First-principles data

1. PdIrSi2 [Pmc21]: MACE-MPA-0 (machine-learned potential) (remark: without LO-TO splitting) highest Γ-point phonon frequency 374 cm-1
2. AlGaSbP [Pm]: LDA mh* (harmonic average over directions) 0.146 m_e, GaAlSb2–GaAlP2 mixing energy (R3m endmembers as reference) 68.82 meV per atom
3. Zn6Pd5 [C2/m]: SOGGA average DOS within approximately ±0.4 eV of the Fermi level 0.314 states/eV per atom
4. MoVPtSe6 [Cm], two-dimensional (2D) nanosheet, 1 ML: HSE06 average DOS within approximately ±0.2 eV of the Fermi level 0.231 states/eV per atom
5. AgCoY2 [P4/mmm]: PBEsol lowest zone-center optical phonon frequency (negative if imaginary) 87.57 cm-1
6. GaNiPtRh [F-43m]: r2SCAN net magnetic moment μ 0.28 Bohr magnetons per atom
7. Al2PdPtZr2 [P-6m2], neutral vacant Pt site, 36-atom cell, μi = μi(pure element): r2SCAN+rVV10 (remark: doubtful: it includes the strain energy of another functional's geometry) defect formation enthalpy ΔHf 3.37 eV
8. CuAgF6 [R-3]: r2SCAN (remark: without LO-TO splitting) highest Γ-point phonon frequency 514 cm-1
9. Lu2MoO6 [I-42m], (101) surface, 15.4 Å film: PBEsol calculated minimum vertical band gap 3.064 eV
10. C15 Al2Pu, neutral Al-on-Pu antisite, 24-atom cell, Pu-rich growth conditions: AM05 (remark: doubtful: it includes the strain energy of another functional's geometry) defect formation enthalpy ΔHf 2.17 eV
11. AgHfSc [Pnma]: r2SCAN length of lattice vector a 6.391 angstrom, lattice parameter b 3.191 angstrom, lattice parameter c 12.26 angstrom, ρ 8.804 g cm⁻³, average nearest-neighbour interatomic distance 2.986 angstrom, shortest interatomic contact 2.967 angstrom
12. SnV3Ge5 [C2]: PET-OMat-S (machine-learned potential) G_Hill 77.17 GPa, Young's modulus (Voigt–Reuss–Hill average) 193.5 GPa, maximum phonon frequency at Γ (simulation cell) 269.2 cm-1, VGe2–VSn2 mixing energy (P6222 endmembers as reference) 30.33 meV per atom, Poisson's ratio νH in the Hill approximation 0.254, isotropic aggregate VP 5.607 km s⁻¹
13. Zr3HfS8, Te-for-S substitution (next to 3 Zr) in a sheet, 1/24 substitution: r2SCAN length of lattice vector a 7.380 angstrom, thickness between the outermost atoms 3.407 angstrom, average distance from the dopant site to its 3 nearest neighbors 2.922 angstrom, relative change in area per atom 0.653 %
14. Cd2OSe [I-42d]: PBEsol volume per atom 21.4 Å3/atom
15. La2NiO4 [Cmce]: r2SCAN calculated largest eigenvalue gap in the neighborhood of the Fermi level 0.553 eV, calculated E_LUMO − E_HOMO 0.553 eV; vs measured: optical gap = 4.0 eV (for charge-transfer excitations, at an unstated temperature)
16. SnV2HfS8 [Pm], two-dimensional (2D) nanosheet, 2 ML: rVV10 calculated electronic band gap 0.00 eV
17. AlTi3C [Cmcm], neutral vacant Al site, supercell size: 30 atoms: LDA average DOS within approximately ±0.4 eV of the Fermi level 0.795 states/eV per atom
18. Sn6InRh4 (001) surface [I-42m], 4.8 Å thin film: WC vacuum work function 4.43 eV
19. PdBa4SeI2 [P2/m]: r2SCAN average DOS within approximately ±0.4 eV of the Fermi level 0.685 states/eV per atom
20. Ti3Ta2NbRu6 [P-3m1]: r2SCAN+D3(BJ)-ATM+SOC average DOS within approximately ±0.4 eV of the Fermi level 1.024 states/eV per atom
21. NiRu3 [P-6m2], Cu-for-Ni substitution, 1/9 substitution: r2SCAN length of lattice vector a 2.679 angstrom, lattice parameter c 8.311 angstrom, average distance from the dopant site to its 12 nearest neighbors 2.639 angstrom, relative change in volume per atom 0.256 %
22. SnPdLu [P31m], Y-for-Lu substitution, 1/9 substitution: HSE06 substitution energy -0.19 eV
23. NbVFe2 [P4/mmm]: PBEsol+DMFT largest screened d-shell local moment in the paramagnetic phase 0.845 μB, maximum equal-time d-shell moment 1.924 μB
24. SnGe3 [R-3m]: OFR2 average DOS within approximately ±0.4 eV of the Fermi level 0.063 states/eV per atom